First-principles data

Crystal, Space group, System, experiment, Theory, Volume [Å³/atom]
tetragonal SbO₂, I4₁/amd, -, SbO2 (Pna21): volume = 12.90 Å³/atom (diffraction), DFT (PBEsol), 16
orthorhombic V₆CrMn, Cmmm, -, -, DFT (PBEsol), 12
monoclinic Hf₂VS₄Te₂, Cm, -, -, rev-vdW-DF2, 24
MoAl5, P6322, -, volume = 15.43 Å³/atom (diffraction), HSE06 hybrid DFT, 15
tetragonal MgCrRh₄Ga₂, P4/mmm, -, -, HISS, 14
rock-salt CdO, -, -1% biaxial strain in the (001) plane, unstrained CdO (Fm-3m): volume = 12.95 Å³/atom (diffraction), DFT (PBEsol), 13
rhombohedral In₃VO₇, R3m, -, -, r2SCAN meta-GGA, 15
TiNbSb, P4/nmm, -, -, r2SCAN meta-GGA, 19
cubic Ba₂NiO₄, Fd-3m, -, -, SevenNet-l3i5 (machine-learned potential), 18
trigonal ordered Ga₀.₅In₀.₅N, P-3m1, -, -, rev-vdW-DF2, 13
orthorhombic ordered Ti₀.₂₅Zr₀.₇₅Ni, Pmmm, -, -, DFT (PBEsol), 15
L10 FePt, P4/mmm, -, volume = 13.70 Å³/atom (diffraction), SCAN, 13
rhombohedral Hf₃TaC₂N₂, R-3m, -, -, DFT (PBEsol), 11
MoWB, P4/mbm, -, -, DFT-LDA, 12
triclinic C₁₆H₈N₂, P-1, at 2 GPa, "C16H8N2 (P-1) at ambient pressure: volume = 10.38 Å³/atom (103 K, diffraction)", PET-MAD-S 1.6+D3(BJ) (machine-learned potential), 9
trigonal Ni₂Cu₇Sn₃, P3m1, -, -, SevenNet-0 (machine-learned potential), 14
trigonal NbHf₂SiC₄, P3m1, -, -, N12, 13
rhombohedral Zr₃TaNb₈, R3m, -, -, PET-OMat-S (machine-learned potential), 20
rhombohedral TlScF₆, R-3, -, -, HSE06 hybrid DFT, 17
monoclinic SnGe₄C, Cm, -1.5% uniaxial strain along [001], -, r2SCAN meta-GGA, 20
monoclinic CoInPd₄, Pm, -, -, MACE-MPA-0 (machine-learned potential), 16
trigonal BaCaAu₂As₂, P-3m1, -, -, AM05, 24
hexagonal ZnGa₂SnO₆, P-6m2, -, -, r²SCAN+D3(BJ), 11
monoclinic Hf₂PtNiSi₄, Pm, +0.75% biaxial strain in the (001) plane, -, PET-OMat-S (machine-learned potential), 15